First-principles data

Q: What does WC give for a (1 0 0)-oriented Mg5Zr4 surface [I4/mmm] (film 9.8 angstroms in thickness) (remark: doubtful: it includes the strain energy of another functional's geometry)?
A: The surface energy is 1.21 J/m2.

Task: estimate the r2SCAN result for a (0 0 1)-oriented ordered Ga0.5Al0.5Cl2 surface [P2_1/c] (film 9.4 angstroms in thickness).
Answer: surface energy 0.05 J/m2

Q: What does r2SCAN give for a (0 1 0)-oriented ordered Cd0.4Zn0.6S surface [Cm] (film 3.9 angstroms in thickness)?
A: The ionization energy is 6.29 eV.

Task: estimate the r²SCAN+D3(BJ) result for a (1 0 0)-oriented TiV5 surface [Cmmm] (film 4.3 angstroms in thickness).
Answer: density of states within about 0.2 eV of the Fermi level 1.084 states/eV per atom

Q: What does r2SCAN give for Si substituting for As in Al4N2PAs [P3m1] (1 in 4)?
A: The lattice constant a is 3.490 Å, the lattice constant c is 11.65 Å, the mean distance from the doped site to its 4 nearest neighbours is 2.343 Å and the change in volume per atom is -0.754 %.

Task: estimate the r²SCAN+SOC result for Sn5Ge8Si [Imm2].
Answer: density of states within about 0.4 eV of the Fermi level 0.067 states/eV per atom

Q: What does PBEsol give for a (1 0 1)-oriented Ca5Zn4Ga surface [P4/mmm] (film 10.6 angstroms in thickness)?
A: The surface energy is 0.92 J/m2.

Q: What does HSE06 give for a (11-20)-oriented SrAuBi surface [P-6m2] (film 9.5 angstroms in thickness) (remark: doubtful: it includes the strain energy of another functional's geometry)?
A: The surface energy is 0.59 J/m2.

Q: What does PET-OMat-S (machine-learned potential) give for Cu3Ru3NbIr [P3m1]?
A: The transverse speed of sound in a polycrystal is 2.631 km/s and the elastic Debye temperature is 365.1 K.

Q: What does PBEsol give for MgCd4S3Te2 [Cm]?
A: The volume is 27.9 Å³/atom.

Q: What does revM11 give for Pt substituting for Cr in KCrO2 [C2/m] (1 in 8) (remark: doubtful: the run may have ended in a false, metastable or unconverged electronic or spin state)?
A: The net spin moment of the cell is 2 μB.

Q: What does MACE-MPA-0 (machine-learned potential) give for Ta4IrPdNi2Si8 [Cm] (remark: doubtful: it relaxed to a cell whose proportions differ from the given one's by over 8%)?
A: The shear modulus (Hill average) is 60.14 GPa, the Young's modulus (Hill average) is 158.9 GPa, the highest zone-centre vibration of the computed cell is 350.1 cm⁻¹, the energy of mixing from Ta2PdNiSi4 and Ta2IrNiSi4 in the Pm structure is -0.686 meV/atom, the Poisson's ratio (Hill average) is 0.321 and the longitudinal speed of sound in a polycrystal is 4.859 km/s.

Q: What does LDA (VWN) give for CaRhAl5 [P4/mmm]?
A: The density of states within about 0.4 eV of the Fermi level is 0.354 states/eV per atom.

Task: estimate the DD-r²SCANH result for the neutral Hg_Se defect (site 3 of 4) in HgZn5Se6 [R3] (24-site supercell) (remark: doubtful: the moment doesn't fit the electron count, so bands are partly filled on this k-mesh).
Answer: calculated widest gap near the Fermi level 1.241 eV, calculated gap between filled and empty levels 0.000 eV, net spin moment of the cell 1.5 μB and largest spin moment on one atom 0.195 μB

Measurements on Sn2TiO4 (P42/mbc) find an optical gap of 1.5 eV (roughly, the onset of the photovoltage, at an unstated temperature, by surface photovoltage spectroscopy, on a powder).
Q: What does ωB97X give for the H_O defect (next to 1 Sn and 2 Ti) in Sn2TiO4 [P4_2/mbc] (1 in every 16 substituted) (remark: doubtful)?
A: The calculated widest gap near the Fermi level is 6.550 eV.

Task: estimate the PBEsol result for a (1 0 0)-oriented BaPt2Zn4 surface [P4_2/mnm] (film 3.9 angstroms in thickness).
Answer: surface energy 1.25 J/m2